Calculated properties

formula & space group & system & theory & remark & result & expt. \\
\hline
TiWGe$_{2}$Si$_{2}$(110) surface & F222 & film 6.2 angstroms in thickness & PBEsol & - & WF 4.4 eV & - \\
Ga2AlNP2 & Imm2 & (100) surface, 3.6 Å film & PBE & - & surface energy σ 0.6 J m⁻² & - \\
lanthanum yttriate & P3m1 & $\mathrm{Pb_{Y}}$ center, 1 of 6 replaced & PBEsol & - & calculated largest eigenvalue gap in the neighborhood of the Fermi level 2.869 eV; calculated gap between the highest occupied and lowest unoccupied levels 0.108 eV & - \\
ordered AlAs$_{0.75}$Sb$_{0.25}$ & Pmm2 & - & PBEsol & - & calculated largest eigenvalue gap in the neighborhood of the Fermi level 0.728 eV; calculated gap between the highest occupied and lowest unoccupied levels 0.728 eV & - \\
NiAs-type magnesium telluride(10-10) surface & - & film 11.0 angstroms in thickness & HSEsol & - & calculated energy band gap 2.1 eV & bulk MgTe (F-43m): band gap 3.67 eV (2 K) \\
orthorhombic platinum monosilicide(001) surface & Pnma & film 9.0 angstroms in thickness & r²SCAN & - & surface energy σ 1.6 J m⁻² & - \\
HfRhSi & P-62m & - & r²SCAN & - & mass per unit volume 11.01 g/cc; avg. NN distance r$_{NN}$ 2.562 Å; lattice parameter a 6.444 Å; c-axis lattice parameter 3.896 Å; average distance d$_{avg}$ from Si to the 9 nearest atoms 2.630 Å & - \\
AgP$_{2}$VSe$_{6}$ & C2 & nanosheet, 2 monolayers & rev-vdW-DF2 & doubtful: the cells may differ in a second way, such as a distortion that only some of them made, so their differences needn't come from the stated change & cleaving energy 0.3 J m⁻² & - \\